According to SevenNet-l3i5 (machine-learned potential), monoclinic Ag3Cu9Sn4 (Pm, monoclinic) (+3% uniaxial strain along [001]) has an average volume per atom of 16 Å³/atom.
According to r²SCAN, rhombohedral In2TeS (R-3m, rhombohedral) has an a-axis length of 4.204 Å, a length of lattice vector c of 20.53 Å, a theoretical density of 6.170 g/cm^3 and an average distance from each atom to its closest neighbor of 2.924 Å.
At the GGA-PBE level, tetragonal Pb2SnS2Te (I4mm, tetragonal) shows an a-axis length of 4.273 Å, a length of lattice vector c of 20.19 Å, a theoretical density of 6.531 g/cm^3 and an average distance from each atom to its closest neighbor of 2.858 Å.
According to GGA-PBEsol, Ga2Al3P2As3 (Cm) has an E_f of -0.4 eV per atom.
At the DFT-LDA level, a sheet of HfSSe shows an a-axis length of 3.619 Å, an average distance from each atom to its closest neighbor of 2.551 Å and a separation of the outermost nuclei along the surface normal of 2.996 Å.
At the GGA-PBEsol level, tetragonal RuCoSi4 (P4/mmm, tetragonal) shows a D(E) averaged from about 0.2 eV below to about 0.2 eV above E_F of 0.411 states/eV per atom.
At the revTPSS level, TaNb3O8 (Pmmm) (remark: doubtful: it includes the strain energy of another functional's geometry) shows an E_f of -2.5 eV per atom.
According to MACE-MPA-0 (machine-learned potential), rhombohedral Co3FeSi4 (R3, rhombohedral) (remark: without LO-TO splitting) has a highest Γ-point phonon frequency of 411 cm-1.
At the PBE+D3(BJ) level, SrGa2As2 (P21/c) shows an electron effective mass m* of 0.32 m_e.
According to DFT-LDA, A15 Mo3Si has an average volume per atom of 14 Å³/atom. In experiments on it, the volume is 14.58 Å³/atom (diffraction).
According to PET-OMat-S (machine-learned potential), hexagonal Ni2SbTe2 (P6_3/mmc, hexagonal) (remark: doubtful: it includes the strain energy of another functional's geometry) has an E_f of -0.3 eV per atom.
At the r²SCAN level, triclinic MgNi6O8 (P-1, triclinic) shows a maximum local spin moment of 0.590 μ_B.
At the GGA-PBEsol level, In2AlGaO6 (Cm) (+1.6% biaxial strain in the (001) plane) shows an average volume per atom of 12 Å³/atom.
At the GGA-PBE level, orthorhombic TbNi4Si (Cmmm, orthorhombic) shows a magnetic moment of 1.0 μB per atom.
According to DFT-LDA, tetragonal CeAg2Ga2 (I4/mmm, tetragonal) (remark: doubtful) has a D(E) averaged from about 0.2 eV below to about 0.2 eV above E_F of 1.608 states/eV per atom and a spin polarization near E_F of 53.26 %.
At the WC level, monteponite (CdO) (at 3 GPa) (remark: doubtful) shows a D(E) averaged from about 0.2 eV below to about 0.2 eV above E_F of 0.041 states/eV per atom.
At the r²SCAN level, monoclinic BaSrTi2O6 (Cm, monoclinic) shows a shortest bond length from O to its first coordination sphere of 1.879 Å and a distance from O to its farthest first-shell neighbor of 2.109 Å.
At the PBE+U level, orthorhombic Rb2Co6O7 (Pnnm, orthorhombic) shows a maximum local spin moment of 2.640 μ_B.
According to MACE-MPA-0 (machine-learned potential), tetragonal Sr2SnTiO6 (P4/mmm, tetragonal) has an average volume per atom of 13 Å³/atom.
At the GGA-PBEsol level, orthorhombic BaMgHfTiO6 (Pmmm, orthorhombic) shows an E_f of -3.0 eV per atom.
According to PET-OMat-S (machine-learned potential), AlVS4 (P-6m2) (remark: doubtful: it includes the strain energy of another functional's geometry) has an E_f of -0.6 eV per atom.
At the GGA-PBE level, trigonal GaAlP2 (P3m1, trigonal) shows an average volume per atom of 21 Å³/atom.
According to GGA-PBEsol, tetragonal RhPtAl2 (P4/mmm, tetragonal) has an E_f of -1.0 eV per atom.
At the MACE-MPA-0 (machine-learned potential) level, Nb3CN2 (P-3m1) shows a frequency of the lowest Γ-point optical mode (negative values denote imaginary frequencies) of -52.37 cm-1.